First-principles data

| Crystal | Space group | Case | Functional | IP [eV] | lab value |
|---|---|---|---|---|---|
| (1 1 0)-oriented cubic Sr₂OsH₆ surface | #225 | 10.7 Å film | PBEsol | 3.79 | - |
| (1 0 1)-oriented tetragonal zinc monoselenide surface | #136 | 10.4 Å film | r2SCAN+D3(BJ) | 6.04 | ZnSe (F-43m): ionisation energy = 6.7 eV (approximate value) |
| (1 0 0)-oriented orthorhombic ordered Hg₀.₄Zn₀.₆S surface | #44 | 3.9 Å film | HISS+SOC | 6.88 | - |
| Ni2Ge3O8 | C2/m | (110) surface, 9.8 Å film | r2SCAN | 6.60 | - |
| (0 1 0)-oriented orthorhombic Mg₂HgS₃ surface | #43 | 18.2 Å film | LAK | 6.58 | - |
| (0 0 1)-oriented monoclinic rubidium trichlorostannate surface | #11 | 7.8 Å film | r2SCAN | 6.02 | - |
| (112̄0)-oriented rhombohedral RbScS₂ surface | #166 | 5.7 Å film | r2SCAN+D3(BJ)-ATM | 4.31 | - |
| monoclinic CsSnCl3 | P21/c | (001) surface, 23.0 Å film | LDA | 6.13 | CsSnCl3 (Pm-3m): ionisation energy = 6.44 eV (film, UPS aligned with DFT DOS) |
| monoclinic cobaltic chloride | #12 | 2D form, 1 layer | rVV10 | 6.77 | - |
| lead hexafluorozirconate | - | (110) thin film, about 9 Å thick, with H for the outermost F | PBEsol | 6.00 | - |
| (1 1 0)-oriented cubic HfNH surface | #216 | 5.2 Å film | TASK | 4.54 | - |
| orthorhombic scandium oxide bromide | #59 | 2D form, 3 layers | HSE06+D3(BJ) | 8.07 | - |